Simulation summary

[PBEsol] HfIrAg [Cmcm]: near-Fermi-level density of states (DOS, window half-width ≈ 0.2 eV) = 0.412 states/eV per atom, G_VRH = 57.57 GPa, Young's modulus E in the Hill approximation = 156.5 GPa, Poisson's ratio (Voigt–Reuss–Hill average) = 0.359, isotropic aggregate V_P = 4.130 km/s, aggregate shear-wave velocity V_S = 1.937 km/s
[HSE06] BiTeSe3 [P21/m], pressure: 1 GPa: near-Fermi-level density of states (DOS, window half-width ≈ 0.2 eV) = 0.244 states/eV per atom
[MVS] Mn3Si [Fm-3m]: near-Fermi-level density of states (DOS, window half-width ≈ 0.2 eV) = 0.674 states/eV per atom, mean carrier speed at the Fermi energy = 1.833 10⁵ m/s, spin polarization near E_F = 53.74 %, largest on-site spin moment = 2.604 Bohr magnetons; vs experiment: ordered moment 1.72 μB (single crystal, for Mn, single-crystal neutron diffraction)
[HSE06] Y2BiC2 [I4/mmm], in the Y2BiO2 lattice: near-Fermi-level density of states (DOS, window half-width ≈ 0.2 eV) = 0.525 states/eV per atom
[r2SCAN] RuNiAl [P3m1], in the CoNiAl lattice: near-Fermi-level density of states (DOS, window half-width ≈ 0.2 eV) = 0.969 states/eV per atom
[r2SCAN] Ti2TaIr [P42/mmc]: near-Fermi-level density of states (DOS, window half-width ≈ 0.2 eV) = 0.968 states/eV per atom, energy difference ΔE with respect to the Ama2 phase = 2.38 meV/atom
[r²SCAN+SOC] Ca5PdAg4 [P4/mmm], ε_[100] = -0.5%, uniaxial: near-Fermi-level density of states (DOS, window half-width ≈ 0.2 eV) = 0.578 states/eV per atom, strain energy = 0.034 meV/atom, uniaxial stress (tension positive) = -0.221 GPa
[optB88-vdW] RuAg [Pm-3m]: near-Fermi-level density of states (DOS, window half-width ≈ 0.2 eV) = 1.688 states/eV per atom, mean carrier speed at the Fermi energy = 3.299 10⁵ m/s
[LDA] CaCuGa6 [P4/mmm], at 5 GPa: near-Fermi-level density of states (DOS, window half-width ≈ 0.2 eV) = 0.226 states/eV per atom
[r²SCAN+SOC] TaMoRh8 [Cmmm]: near-Fermi-level density of states (DOS, window half-width ≈ 0.2 eV) = 1.041 states/eV per atom
[LDA (VWN)] GdSc2ZnN [P4/mmm]: near-Fermi-level density of states (DOS, window half-width ≈ 0.2 eV) = 0.823 states/eV per atom, spin polarization near E_F = -21.81 %, largest on-site spin moment = 6.994 Bohr magnetons
[HSE06] Zn8Sn [I4/mmm], in the Cu8Sn lattice: near-Fermi-level density of states (DOS, window half-width ≈ 0.2 eV) = 0.225 states/eV per atom